Simulation summary

GGA-PBE gives the Ta3CN2 (010) surface in Amm2, orthorhombic (film thickness 9.2 Å) a density of states within about 0.2 eV of the Fermi level of 0.475 states/eV per atom.
r²SCAN gives the (110) surface of Fe5Co4Ni in P4/mmm (7.9 Å film) a density of states within about 0.2 eV of the Fermi level of 0.453 states/eV per atom, a spin polarisation near the Fermi level of -47.47 % and a largest spin moment on one atom of 3.138 μB.
AM05 predicts that the orthorhombic platinum monogermanide (001) surface (film thickness 6.0 Å) has a density of states within about 0.2 eV of the Fermi level of 0.439 states/eV per atom.
r²SCAN predicts that ordered W0.5Mo0.5Ge0.5Si1.5 in Amm2, orthorhombic has a density of states within about 0.2 eV of the Fermi level of 0.077 states/eV per atom.
RPBE gives a (100)-cut slab of nickel monosilicide (~10 Å thick) a density of states within about 0.2 eV of the Fermi level of 0.425 states/eV per atom.
r²SCAN predicts that ordered Ta0.5Nb0.5As0.5P0.5 in Imm2, orthorhombic has a density of states within about 0.2 eV of the Fermi level of 0.132 states/eV per atom.
AM05 gives B2 nickel monoaluminide in Pm-3m, cubic a density of states within about 0.2 eV of the Fermi level of 0.415 states/eV per atom and a mean Fermi velocity of 6.975 10⁵ m/s.
DFT-LDA predicts that the nickel monoboride (001) surface in Cmcm, orthorhombic (film thickness 6.0 Å) has a density of states within about 0.2 eV of the Fermi level of 0.343 states/eV per atom.
DFT-LDA gives tetragonal Fe2B in I4/mcm a density of states within about 0.2 eV of the Fermi level of 0.997 states/eV per atom, a spin polarisation near the Fermi level of 3.97 % and a largest spin moment on one atom of 1.431 μB. Experiment gives it an ordered moment of 1.9 μB (tetragonal CuAl2-type, for Fe).
DFT-LDA predicts that the ScMnAu4 (010) surface in C2/m, monoclinic (film thickness 7.2 Å) has a density of states within about 0.2 eV of the Fermi level of 0.595 states/eV per atom, a spin polarisation near the Fermi level of -11.91 % and a largest spin moment on one atom of 3.954 μB.
DFT-LDA gives the (0001) surface of dhcp Co in P63/mmc (18.2 Å film) a density of states within about 0.2 eV of the Fermi level of 0.939 states/eV per atom, a spin polarisation near the Fermi level of -63.75 % and a largest spin moment on one atom of 1.682 μB.
GGA-PBE gives the (010) surface of CoNiGe2 in Pmc21 (17.8 Å film) a density of states within about 0.2 eV of the Fermi level of 0.390 states/eV per atom.
GGA-PBEsol predicts that the ordered W0.5Mo0.5Si2 (110) surface in C2/m, monoclinic (film thickness 11.8 Å) has a density of states within about 0.2 eV of the Fermi level of 0.440 states/eV per atom.
GGA-PBE gives the FeSi-type manganese monosilicide (001) surface (film thickness 9.0 Å) a density of states within about 0.2 eV of the Fermi level of 0.549 states/eV per atom, a spin polarisation near the Fermi level of -38.65 % and a largest spin moment on one atom of 2.802 μB.
GGA-PBE gives Zr4CuHg in P4/mmm, tetragonal a density of states within about 0.2 eV of the Fermi level of 0.854 states/eV per atom, a shear modulus (Hill average) of 37.47 GPa, a Young's modulus (Hill average) of 100.1 GPa, an elastic constant C11 of 154.5 GPa, an elastic constant C12 of 50.79 GPa and an elastic constant C13 of 92.42 GPa.
GGA-PBE gives the SrCu2N2 (110) surface in P2/m, monoclinic (film thickness 7.5 Å) a density of states within about 0.2 eV of the Fermi level of 0.708 states/eV per atom.
GGA-PBE gives the (101) surface of AlIn in P4/mmm (5.1 Å film) a density of states within about 0.2 eV of the Fermi level of 0.612 states/eV per atom.
DFT-LDA gives a (010)-cut slab of InPb (~10 Å slab cut parallel to {110} of the cubic parent structure, with Sn occupying the outermost In sites) (remark: doubtful) a density of states within about 0.2 eV of the Fermi level of 0.496 states/eV per atom.
GGA-PBEsol predicts that CrMoCN in P3m1, trigonal (remark: doubtful) has a density of states within about 0.2 eV of the Fermi level of 0.505 states/eV per atom and a mean Fermi velocity of 3.956 10⁵ m/s.
DFT-LDA predicts that the CuAl5 (100) surface in Cmmm, orthorhombic (film thickness 5.9 Å) has a density of states within about 0.2 eV of the Fermi level of 0.438 states/eV per atom.
DFT-LDA gives the (010) surface of Fe2CoNi in Cm (6.3 Å film) a density of states within about 0.2 eV of the Fermi level of 1.122 states/eV per atom, a spin polarisation near the Fermi level of -61.74 % and a largest spin moment on one atom of 2.991 μB.
PW91 predicts that the MnFePdNi (110) surface in P4mm, tetragonal (film thickness 3.8 Å) has a density of states within about 0.2 eV of the Fermi level of 0.863 states/eV per atom, a spin polarisation near the Fermi level of -52.62 % and a largest spin moment on one atom of 4.131 μB.
GGA-PBEsol gives the CrSi2-type tantalum digermanide (0001) surface (film thickness 9.0 Å) a density of states within about 0.2 eV of the Fermi level of 0.800 states/eV per atom.
GGA-PBEsol gives AuInSn2 in P4/mmm, tetragonal a density of states within about 0.2 eV of the Fermi level of 0.385 states/eV per atom, a shear modulus (Hill average) of 10.52 GPa, a Young's modulus (Hill average) of 29.84 GPa, an elastic constant C11 of 70.94 GPa, an elastic constant C12 of 56.75 GPa and an elastic constant C13 of 54.28 GPa.